Calculated properties

We ran SevenNet-0 (machine-learned potential) on rhombohedral TiTaW$_2$Mo$_4$ (space group R$\bar{3}$m) (-0.5% biaxial strain in the (0001) plane) and found that its average volume per atom is 16 Å³ per atom. We ran rev-vdW-DF2 on trigonal Ca$_3$SiS (space group P3m1) and found that its average volume per atom is 27 Å³ per atom. Experiment gives Sn (I41/amd) a volume of 27.05 Å³/atom (diffraction). When hcp Sn (space group P63/mmc) is calculated with PBEsol, the average volume per atom is 26 Å³ per atom. We ran PBE on rhombohedral GeSiCSn (space group R3m) (+2% uniaxial strain along [0001]) and found that its average volume per atom is 19 Å³ per atom. We ran PBE+D4 on cubic bismuth antimonide (BiSb) (space group Fm$\bar{3}$m) and found that its average volume per atom is 31 Å³ per atom. We ran PBE+D3(BJ) on trigonal PbSiN$_2$ (space group P3m1) (-1% biaxial strain in the (0001) plane) and found that its average volume per atom is 15 Å³ per atom. We ran PBE on trigonal Hg$_2$SeTe (space group P3m1) and found that its average volume per atom is 34 Å³ per atom. Measurements on ZnSe (F-43m) at ambient pressure find a volume of 22.55 Å³/atom (diffraction). When zinc-blende ZnSe (space group F-43m) (at 3 GPa) is calculated with PBE, the average volume per atom is 23 Å³ per atom. Experiment gives PbTiO3 (P4mm) a volume of 12.67 Å³/atom (158 K, diffraction). We ran r2SCAN on tetragonal PbTiO3 (space group P4mm) and found that its average volume per atom is 13 Å³ per atom. When cubic Mg$_2$TlGa (space group F$\bar{4}$3m) is calculated with r2SCAN, the average volume per atom is 23 Å³ per atom. We ran RPBE on Cu3V2Sb4 (space group P63/mmc) (-2.25% uniaxial strain along [1-100]) and found that its average volume per atom is 20 Å³ per atom. When orthorhombic CoPt$_2$Ni$_9$ (space group Cmmm) is calculated with PET-OMat-S (machine-learned potential), the average volume per atom is 12 Å³ per atom. We ran PET-OMAD-S (machine-learned potential) on InGaAl2Sb4 (space group Pmm2) and found that its average volume per atom is 30 Å³ per atom. We ran rVV10 on trigonal GST225 and found that its average volume per atom is 32 Å³ per atom. We ran PBE on Pb5STe4 (space group R3m) and found that its average volume per atom is 44 Å³ per atom. When trigonal Co$_3$V$_2$Si$_4$ (space group P$\bar{3}$m1) is calculated with MACE-MPA-0 (machine-learned potential), the average volume per atom is 13 Å³ per atom. We ran PBEsol on rhombohedral Ga$_2$PSb (space group R3m) and found that its average volume per atom is 25 Å³ per atom. In the lab, unstrained PbF2 (Fm-3m) shows a volume of 18.02 Å³/atom (diffraction). When PbF2 (space group Fm-3m) (-1.2% biaxial strain in the (001) plane) is calculated with vdW-DF, the average volume per atom is 19 Å³ per atom. We ran PBEsol on monoclinic FePtPdNi (space group P2/m) (+4.5% uniaxial strain along [100]) and found that its average volume per atom is 13 Å³ per atom. When hexagonal SiSn (space group P6$_3$mc) is calculated with CHGNet 0.3.0 (machine-learned potential), the average volume per atom is 28 Å³ per atom. We ran PBEsol on rhombohedral MgCdCu$_2$O$_4$ (space group R3m) and found that its average volume per atom is 12 Å³ per atom. When trigonal Ge$_2$SiC (space group P3m1) (at 12 GPa) is calculated with LAK, the average volume per atom is 17 Å³ per atom. When orthorhombic WMo$_2$Si$_6$ (space group C222) (+2% uniaxial strain along [100]) is calculated with r2SCAN, the average volume per atom is 13 Å³ per atom. When orthorhombic CSi$_{11}$ (space group Pmm2) is calculated with SevenNet-0 (machine-learned potential), the average volume per atom is 18 Å³ per atom.